Simulation summary

We ran r2SCAN meta-GGA on NaLaS<sub>4</sub> (space group C2) and found that its volume per atom is 24.0 Å³/atom.
We ran r2SCAN+D4 on (POCl3)(Cl2) (space group P21/m) and found that its volume per atom is 27.1 Å³/atom.
We ran DFT (PBE) on K<sub>3</sub>Au<sub>3</sub>P<sub>2</sub> (space group R-3m) and found that its volume per atom is 28.1 Å³/atom.
We ran DFT (PBE) on Ti<sub>6</sub>InSb (space group Pm-3) and found that its volume per atom is 18.0 Å³/atom.
We ran r2SCAN meta-GGA on NiTiN2 (space group I41/amd) and found that its volume per atom is 9.2 Å³/atom.
We ran DFT (PBE) on Cs<sub>3</sub>ZnCl<sub>5</sub> (space group I4/mcm) and found that its volume per atom is 36.7 Å³/atom. Experimentally, Cs3ZnCl5 (I4/mcm) has a volume of 34.39 Å³/atom (292 K, diffraction).
We ran HSE06 hybrid DFT on CsFeOSe (space group Ima2) and found that its volume per atom is 25.4 Å³/atom.
We ran r2SCAN+rVV10 on Na<sub>5</sub>Ti<sub>3</sub>O<sub>8</sub> (space group R-3m) and found that its volume per atom is 10.6 Å³/atom.
When Rb<sub>3</sub>Co<sub>3</sub>F<sub>14</sub> (space group P-1) is calculated with r2SCAN+U, the volume per atom is 15.2 Å³/atom.
When Li<sub>2</sub>Mg<sub>4</sub>GeAs<sub>2</sub> (space group P-3m1) is calculated with r2SCAN meta-GGA, the volume per atom is 20.4 Å³/atom.
When NaAgSiS<sub>3</sub> (space group Cc) is calculated with HSEsol, the volume per atom is 22.2 Å³/atom.
When ordered NiSeBr<sub>0.5</sub>Cl<sub>0.5</sub> (space group Pmm2) is calculated with r2SCAN+rVV10, the volume per atom is 20.1 Å³/atom.
When TiW<sub>2</sub>O<sub>6</sub> (space group P4<sub>2</sub>/mnm) is calculated with r2SCAN meta-GGA, the volume per atom is 10.9 Å³/atom.
When Tb<sub>2</sub>MgS<sub>4</sub> (space group C2/m) is calculated with r2SCAN+rVV10, the volume per atom is 23.3 Å³/atom.
We ran r2SCAN+rVV10 on K<sub>4</sub>BaAs<sub>2</sub> (space group Pnma) and found that its volume per atom is 36.6 Å³/atom.
We ran r2SCAN+U on CoMn(TeO<sub>3</sub>)<sub>2</sub> (space group Cm) and found that its volume per atom is 15.5 Å³/atom.
When La<sub>2</sub>FeRhO<sub>6</sub> (space group P2<sub>1</sub>/c) is calculated with DFT (PBE), the volume per atom is 12.5 Å³/atom.
We ran r2SCAN meta-GGA on Li3MnN2 (space group I-42d) and found that its volume per atom is 9.2 Å³/atom.
We ran r2SCAN+U on MgFe<sub>2</sub>O<sub>4</sub> (space group P2<sub>1</sub>/c) and found that its volume per atom is 9.9 Å³/atom. In experiments on MgFe2O4 (P4122), the volume is 9.98 Å³/atom (diffraction).
We ran r2SCAN meta-GGA on Zr<sub>6</sub>FeTe<sub>2</sub> (space group P-62m) and found that its volume per atom is 21.4 Å³/atom.
When FeIn<sub>2</sub>O<sub>4</sub> (space group I4<sub>1</sub>/amd) is calculated with r2SCAN+U, the volume per atom is 13.0 Å³/atom.
When Hf<sub>2</sub>In<sub>3</sub>C (space group P6<sub>3</sub>/mmc) is calculated with r2SCAN meta-GGA, the volume per atom is 20.1 Å³/atom.
We ran r2SCAN meta-GGA on HfPdGa<sub>5</sub> (space group P4/mmm) and found that its volume per atom is 17.1 Å³/atom.
When NaAgOs<sub>2</sub>O<sub>6</sub> (space group P2/c) is calculated with r2SCAN meta-GGA, the volume per atom is 11.1 Å³/atom.
When Li<sub>2</sub>YTl (space group Fm-3m) is calculated with r2SCAN meta-GGA, the volume per atom is 19.8 Å³/atom.
When BiCl<sub>3</sub> (space group P2<sub>1</sub>/c) is calculated with r2SCAN meta-GGA, the volume per atom is 28.0 Å³/atom. In the lab, BiCl3 (Pna21) shows a volume of 27.58 Å³/atom (diffraction).
We ran r2SCAN meta-GGA on YPaO<sub>4</sub> (space group C2/m) and found that its volume per atom is 12.9 Å³/atom.
When FeP<sub>2</sub>S<sub>2</sub> (space group P2<sub>1</sub>/c) is calculated with r2SCAN meta-GGA, the volume per atom is 14.6 Å³/atom.
We ran r2SCAN+rVV10 on Ba2PBr (space group R-3m) and found that its volume per atom is 36.8 Å³/atom.
We ran HSE06 hybrid DFT on Rb<sub>2</sub>PdF<sub>5</sub> (space group P4/mmm) and found that its volume per atom is 20.2 Å³/atom.
When FePd<sub>6</sub>Al (space group Fm-3m) is calculated with r2SCAN meta-GGA, the volume per atom is 14.4 Å³/atom.
When Li<sub>3</sub>TaS<sub>4</sub> (space group Pmn2<sub>1</sub>) is calculated with HSE06 hybrid DFT, the volume per atom is 21.8 Å³/atom.